First-principles data

Formula  Space group  System  Theory  Remark  Result  lab value
CoSnO3  R-3  -  DFT (r2SCAN)  -  maximum site-projected spin moment 2.696 μ_B  -
Ru3Ir4Co  Amm2  -1.5% uniaxial strain along [100]  MACE-MPA-0 (machine-learned potential)  -  energy difference ΔE with respect to the unstrained lattice 4.169 meV/atom; applied uniaxial stress (σ > 0 for tension) -6.386 GPa  -
AgHg5Cu  Imm2  using the AgAu5Cu cell parameters  DFT (PBEsol)  -  density of states N(E) averaged over approximately EF ± 0.2 eV 0.288 states/eV per atom  -
AlAgMo2O8  P-3m1  -  DFT (PBEsol)  -  calculated energy gap 2.9 eV  -
MgLaZn2In  F222  ordered F222 structure  DFT (PBEsol)  -  density of states N(E) averaged over approximately EF ± 0.4 eV 0.560 states/eV per atom; total energy with respect to the I-4m2-ordered phase 12.55 meV/atom  -
Zr4CrCN4  Imm2  -  DFT (PBEsol)  -  density of states N(E) averaged over approximately EF ± 0.2 eV 0.321 states/eV per atom; spin polarization ratio near the Fermi energy -4.55 %; maximum site-projected spin moment 2.288 μ_B  -
VMnIrNi  Pmmm  -  DFT (PBEsol)  doubtful  E_form -0.3 eV/atom  -
Sr2Au10AlGa  P-4m2  uniaxial strain ∥ [001]: -1%  DFT (r2SCAN)  -  density of states N(E) averaged over approximately EF ± 0.4 eV 0.314 states/eV per atom; applied uniaxial stress (σ > 0 for tension) -1.445 GPa  -
VAg4  C2/m  -  DFT (r2SCAN)  -  mean atomic volume 17 Å^3/atom  -
Al13C2  R-3m  -  BLYP  -  E_form -0.1 eV/atom  -
C5H13Cl3N2Zn  P21  at 4 GPa  HSE06+D3  -  mean atomic volume 9 Å^3/atom  C5H13Cl3N2Zn (P21) at ambient pressure: volume = 11.21 Å³/atom (293 K, diffraction)
ZrTiSnS6  R3  +2% equibiaxial strain in (0001)  HSE06+D3  -  calculated minimum direct band gap 1.700 eV; energy difference ΔE with respect to the unstrained lattice 7.770 meV/atom; average in-plane normal stress (+ tensile, − compressive) 2.916 GPa  -